{"compound": "Ti₂S₃Te", "space_group": "No. 156", "method": "r2SCAN+rVV10", "remark": "doubtful: it includes the strain energy of another functional's geometry", "formation enthalpy [eV atom⁻¹]": -1.22}
{"compound": "WSeTe", "space_group": "No. 156", "system": "vanadium-on-tungsten substitution (site 1 of 4), 1 of 12 replaced", "method": "PBE+D3(BJ)", "substitution energy [eV]": -0.40}
{"compound": "BiSb3Te6", "space_group": "Cm", "system": "sheet, 2 layers", "experiment": "bulk BiSb3Te6 (alloy, R-3m): band gap = 0.17 eV (FTIR absorption edge)", "method": "PW91", "calculated bandgap energy [eV]": 0.42}
{"compound": "Mg₂AsI", "space_group": "No. 160", "system": "neutral arsenic vacancy defect, 28-atom supercell, elemental reference states", "method": "PBE+D3(BJ)", "remark": "doubtful: it includes the strain energy of another functional's geometry", "E_form [eV]": 2.69}
{"compound": "In₄Si₃GeO₁₄", "space_group": "No. 166", "method": "DFT-PBE", "mass density [g/cm3]": 6.249, "mean nearest-neighbor separation [Å]": 1.897, "a [Å]": 6.724, "lattice constant c [Å]": 17.11, "avg. distance from Ge to its 6 NNs [Å]": 1.930, "avg. distance from Si to its 6 NNs [Å]": 1.815}
{"compound": "InGaSeTe", "space_group": "No. 8", "system": "sheet, 1L nanosheet", "method": "optB88-vdW", "calculated lowest direct band-gap energy E_dir [eV]": 1.242}
{"compound": "Al₄SbAs₃", "space_group": "No. 215", "method": "DFT-r2SCAN", "empirical Vickers hardness estimate [GPa]": 6.222, "v_L (polycrystal) [km s⁻¹]": 5.690, "transverse elastic wave velocity in the polycrystal [km s⁻¹]": 3.268, "elastic Debye temperature θ_D [K]": 372.3}
{"compound": "NbW2Mo2C5", "space_group": "P3m1", "system": "Mn substituting for W (site 2 of 2), 1 in 8", "method": "r2SCAN+rVV10", "remark": "doubtful: it includes the strain energy of another functional's geometry", "substitution energy [eV]": 1.31}
{"compound": "Janus PtSSe", "space_group": "No. 156", "method": "PBE+D3(BJ)", "formation enthalpy [eV atom⁻¹]": -0.41}
{"compound": "In₄GaAs₅", "space_group": "No. 160", "method": "DFT-PBEsol", "a [Å]": 4.251, "lattice constant c [Å]": 52.06}
{"compound": "rock-salt TiN", "space_group": "Fm-3m", "system": "(110) surface, 8.9 Å film", "method": "PW91", "remark": "doubtful: it includes the strain energy of another functional's geometry", "specific surface energy [J m-2]": 2.61}
{"compound": "Be₂ZnCdO₄", "space_group": "No. 6", "method": "DFT (LDA)", "V/N [Å³/atom]": 9.5}